First-principles data

Cu2AsCl [P3m1] by PBE+D3(BJ) -> calculated VBM–CBM gap 0.0 eV
Ga16 Mn3 Sc4 [P4/mmm, tetragonal] by PBE -> a 5.932 Å, cell length c 11.14 Å
As2 Li1 O7 Sc1 [C2, monoclinic] by PBE -> conduction-band effective mass 0.58 mₑ
Cl2 Mg1 [Ibam, orthorhombic] by PBE+D3(BJ) -> volume per atom 26 A^3/atom; vs experiment: Cl2 Mg1 (P-3m1): volume = 22.68 Å³/atom (diffraction)
Al1 Ga2 N5 Y2 [R3m, rhombohedral] by LDA -> volume per atom 11 A^3/atom
Fe6 Ge4 Li1 [R-3m, rhombohedral], (0001) plane strained biaxially by +1.5% by PBEsol -> magnetization M 0.9 Bohr magnetons per atom
Al1 As1 P1 Sb1 [R3m, rhombohedral] by PBEsol -> calculated VBM–CBM gap 0.0 eV
Cu2 Ga1 O4 Sc1 [C2/m, monoclinic] by MACE-MPA-0 (machine-learned potential) -> minimum optical phonon frequency ω_min at the Γ point (imaginary modes negative) 86.12 1/cm
cubic perovskite SrCoO3, (001) plane strained biaxially by -1% by rSCAN -> volume per atom 11 A^3/atom; vs experiment: unstrained SrCoO3 (Pm-3m): volume = 11.23 Å³/atom (diffraction)
Hf2 Ni1 Si4 Ti1 [Pm, monoclinic] by LDA (remark: doubtful: it includes the strain energy of another functional's geometry) -> formation energy from the elements -0.6 eV atom⁻¹
ordered Hg0.5Zn0.5Se [R3m, rhombohedral], (11-20) plane strained biaxially by +1.6% by PBE -> out-of-plane strain ε⊥ for the (11-20) orientation -1.379 %
Al4 As5 Ga2 N1 [P3m1, trigonal] by PBEsol -> formation energy from the elements -0.3 eV atom⁻¹
S2 Zr1, two-dimensional structure, biaxial in-plane strain ε = -1% by SevenNet-0+D3(BJ) (machine-learned potential) -> strain-induced change in total energy 2.012 meV/atom, mean normal membrane stress (tension positive) -0.853 N/m
Ag3 Cu5 O4 [C2, monoclinic] by HSE06 -> calculated VBM–CBM gap 1.7 eV
La2O2Se [P-3m1] by PET-OMat-S (machine-learned potential) -> volume per atom 21 A^3/atom; vs experiment: volume = 20.44 Å³/atom (diffraction)
39R-SiC [R3m, rhombohedral], +3% biaxial strain in (11-20), no Poisson relaxation by MACE-MPA-0 (machine-learned potential) -> strain-induced change in total energy 31.30 meV/atom, mean in-plane normal stress in the tension-positive convention 14.92 GPa
Mg1 Pb1 [P4/mmm, tetragonal], (001) plane strained biaxially by +1.2% by r²SCAN+D3(BJ) (remark: doubtful: it relaxed to a cell whose proportions differ from the given one's by over 8%) -> calculated VBM–CBM gap 0.0 eV
NaLiTa2O6 [R32] by r²SCAN -> directionally averaged hole effective mass (harmonic mean) 2.415 mₑ
C7 Si6 Sn1 [R3m, rhombohedral], uniaxially strained by +3% along [1-100] by PBEsol -> strain-induced change in total energy 12.22 meV/atom, uniaxial normal stress (compression negative) 11.74 GPa
Al1 N3 Y2 [R3, rhombohedral] by PET-OMat-S (machine-learned potential) -> formation energy from the elements -1.4 eV atom⁻¹
S1 Se1 Te1 Zn3 [P3m1, trigonal] by rSCAN -> volume per atom 23 A^3/atom
Pb2ZrNbO6 [P4mm], +1.2% biaxial strain in the (001) plane by PBEsol -> volume per atom 14 A^3/atom
O6 Pb2 Sn1 Ti1 [P4/mmm, tetragonal] by WC (remark: doubtful: it includes the strain energy of another functional's geometry) -> formation energy from the elements -1.9 eV atom⁻¹
Ag2 Sr1 [Imma, orthorhombic], (001) plane strained biaxially by +3% by PBE -> mean density of states in a window of roughly ±0.2 eV centred on EF 0.395 states/eV per atom, mean in-plane normal stress in the tension-positive convention 1.464 GPa
O4 Sc1 Ta1 [C2/c, monoclinic], at a pressure of 10 GPa by LDA -> enthalpy difference with respect to the P-4m2 structure -42.24 meV/atom
Co2Pd2GeSi3 [Pm] by RPBE -> volume per atom 14 A^3/atom
Co6 Ta1 W1 [P-6m2, hexagonal], (11-20) plane strained biaxially by -1.2% by PBEsol -> volume per atom 11 A^3/atom
MnRhCd2 [Fm-3m], at 3 GPa by PET-OMat-S (machine-learned potential) -> volume per atom 17 A^3/atom
ordered NaBiS1.5Se0.5 [Imm2, orthorhombic], uniaxially strained by -2.4% along [010] by PBE -> strain-induced change in total energy 5.834 meV/atom, uniaxial normal stress (compression negative) -3.179 GPa
Mo1 Re1 Se4 [P-6m2, hexagonal] by LDA -> mean density of states in a window of roughly ±0.2 eV centred on EF 0.528 states/eV per atom
N3 W2 Zr1 [I4/mmm, tetragonal] by PET-OMat-S (machine-learned potential) -> formation energy from the elements -0.5 eV atom⁻¹
As1 Cl1 Ga1 Li1 [I212121, orthorhombic], (010) plane strained biaxially by +1% by PET-MAD-S 1.6+D3(BJ) (machine-learned potential) (remark: without LO-TO splitting) -> top zone-centre optical mode 342 1/cm